Simulation summary

Pd5KSb3 in Cmcm | r²SCAN | bulk modulus: 87 GPa
Al2Hf3 in P4_2/mnm | r²SCAN+rVV10 | bulk modulus: 124 GPa
IrRuPr2Si2 in P-4m2 | r²SCAN | bulk modulus: 85 GPa
GdAgNa2Br6 in R-3 | r²SCAN+rVV10 | bulk modulus: 21 GPa
SnGaCa in P6_3/mmc | r²SCAN | bulk modulus: 47 GPa
VNa2O3 in C2/m | r²SCAN+rVV10 | bulk modulus: 107 GPa
V2Ti in I4/mmm | r²SCAN+rVV10 | bulk modulus: 118 GPa
VTi15Si16 in Cm | r²SCAN | bulk modulus: 157 GPa
Sn8HfPb7Te16 in C2/m | r²SCAN+rVV10 | bulk modulus: 45 GPa
Bi3Sr5O in I4/mcm | r²SCAN | bulk modulus: 33 GPa
Mo7OsCu16O32 in P1 | r²SCAN | bulk modulus: 44 GPa
Y4GaGe3 in Pmm2 | r²SCAN | bulk modulus: 83 GPa
Cu4Ag in I4/m | r²SCAN | bulk modulus: 146 GPa
Pt2BiO4 in I4_1/a | r²SCAN | bulk modulus: 166 GPa
Zn9Rh2Sr in I4_1/amd | r²SCAN | bulk modulus: 94 GPa
Hf6GaN4 in Cmcm | r²SCAN | bulk modulus: 216 GPa
Zn2AuGd in Fm-3m | r²SCAN | bulk modulus: 97 GPa
Ba3Si2B6O16 in P-1 | r²SCAN+rVV10 | bulk modulus: 92 GPa
GaInTe in P3m1 | r²SCAN | bulk modulus: 30 GPa
magnesiochromite (Cr2MgO4) | r²SCAN+rVV10 | bulk modulus: 192 GPa; vs expt.: bulk modulus 189 GPa (spinel)
Sn2AgTe3 in P-3m1 | r²SCAN+rVV10 | bulk modulus: 54 GPa
In2ZnGeN4 in Pmn2_1 | r²SCAN+rVV10 | bulk modulus: 161 GPa
Mg3ZnS4 in Pm-3m | r²SCAN | bulk modulus: 84 GPa
Nb3Te2 in I4/mmm | r²SCAN+D3 | bulk modulus: 68 GPa
τ-Co20Ti3B6 | PBEsol | bulk modulus: 270 GPa
GeNb2Te4 in P2_1/c | r²SCAN+D4 | bulk modulus: 36 GPa
GaCu2Se2S in Cc | r²SCAN | bulk modulus: 76 GPa
SmSr2SbO6 in P2_1/c | r²SCAN | bulk modulus: 141 GPa
GaMgTm in P-62m | r²SCAN | bulk modulus: 68 GPa
Ni2Y5 in C2/c | PBEsol | bulk modulus: 58 GPa
CaFe2O4-type Ti2NaO4 | r²SCAN | bulk modulus: 157 GPa
WMgO4 in C2/m | r²SCAN | bulk modulus: 94 GPa; vs expt.: WMgO4 (wolframite, P2/c): bulk modulus 160 GPa (powder, high-pressure x-ray diffraction)